DFT results

Task: estimate the PBEsol result for hexagonal FeTe [P63/mmc] (-0.5% uniaxial strain along [0001]).
Answer: length of lattice vector a 4.016 angstrom, lattice parameter c 4.951 angstrom, ρ_calc 8.809 g/cc, average nearest-neighbour interatomic distance 2.552 angstrom, minimum distance from Te to its nearest neighbors 2.628 angstrom and longest Te bond length in the first coordination shell 2.628 angstrom
In experiments on unstrained FeTe (NiAs type, P63/mmc), a = 3.8, c = 5.651 Å (298 K). In experiments on unstrained FeTe (P4/nmm), the density is 6.8 g/cm³.

Task: estimate the PBE result for NiSn [Pm-3m] (lattice fixed to that of NiAl).
Answer: magnetic moment 0.00 μB per atom

Task: estimate the RPBE result for Mn2Mo [P63/mmc] (remark: doubtful: it includes the strain energy of another functional's geometry).
Answer: enthalpy of formation -0.05 eV/atom

Task: estimate the LDA result for a 2D sheet of gallium monotelluride (remark: without LO-TO splitting).
Answer: top zone-centre optical mode 293 cm-1

Q: What does PBEsol give for C7Si [P3m1]?
A: The enthalpy of formation is 0.35 eV/atom.

Task: estimate the r2SCAN result for Ti4GeSi7 [C2] (+2% strain applied along the [001] axis).
Answer: strain energy Es 4.502 meV per atom and axial stress under uniaxial loading (tensile positive) 5.342 GPa

Q: What does PBEsol give for HfZrTi2NbN5 [Imm2] (-1% uniaxial strain along [010])?
A: The volume per atom is 10.4 Å3/atom.

Task: estimate the PBEsol result for PbSn3O8 [Cmmm].
Answer: computed VBM–CBM gap 0.16 eV

Task: estimate the PBEsol result for RuCoNi2Ge4 [Pm] (+3% (001) biaxial strain).
Answer: computed VBM–CBM gap 0.00 eV

Q: What does PBEsol give for titanium orthosilicate [Cmmm] (-0.75% (001) biaxial strain) (remark: without LO-TO splitting)?
A: The top zone-centre optical mode is 864 cm-1.

Task: estimate the PBEsol result for LaAgOS [P3m1].
Answer: volume per atom 21.4 Å3/atom
When LaAgOS (P4/nmm) is measured, the volume is 18.53 Å³/atom (diffraction).

Task: estimate the LDA result for InAl3O6 [R-3] (R-3-ordered, unlike-pair fraction 12%) (remark: doubtful: it includes the strain energy of another functional's geometry).
Answer: enthalpy of formation -3.12 eV/atom